First-principles data

Task: estimate the r2SCAN result for Cr3Ge [Pm-3n].
Answer: formation energy 0.08 eV/atom

Task: estimate the LAK result for CN$_{2}$Zr$_{4}$ [I$\bar{4}$m2] (remark: doubtful: it includes the strain energy of another functional's geometry).
Answer: formation energy -1.33 eV/atom

Q: What does PET-OMat-S (machine-learned potential) give for CoFe$_{2}$Ni [Imm2]?
A: The formation energy is 0.05 eV/atom.

Q: What does SCAN give for YCu3As2 [P-3m1] (remark: doubtful: it includes the strain energy of another functional's geometry)?
A: The formation energy is -0.56 eV/atom.

Task: estimate the MACE-MPA-0 (machine-learned potential) result for Pd$_{3}$Ta [Pmmn].
Answer: formation energy -0.47 eV/atom
In the lab, Pd3Ta (I4/mmm) shows a formation enthalpy of -144.4 kJ/mol, or -0.3742 eV/atom (direct synthesis calorimetry at 1473 K).

Task: estimate the r2SCAN result for C$_{2}$GeSnV$_{4}$ [P$\bar{3}$m1] (2/2 superlattice).
Answer: formation energy -0.48 eV/atom

Q: What does LDA give for AgO$_{2}$P [Pm]?
A: The formation energy is -1.33 eV/atom.

Task: estimate the MACE-MPA-0 (machine-learned potential) result for Li$_{2}$RbSeTeTl [Pmm2] (3/3 superlattice).
Answer: formation energy -0.95 eV/atom

Q: What does PBEsol give for Co$_{2}$CuNi$_{2}$PtSi$_{6}$ [Pc] (2/2 superlattice)?
A: The formation energy is -0.38 eV/atom.

Q: What does PBEsol give for CoGeTi [Pnma]?
A: The formation energy is -0.69 eV/atom.

Task: estimate the rev-vdW-DF2 result for germanium diselenide (GeSe$_{2}$) [P2$_{1}$/c].
Answer: formation energy -0.21 eV/atom
In the lab, GeSe2 (phase not stated) shows a formation enthalpy of -93.2 kJ/mol (298.15 K).

Task: estimate the SevenNet-0 (machine-learned potential) result for La2Pd2Ga4SiGe [Pmm2] (1 + 1 superlattice).
Answer: formation energy -0.72 eV/atom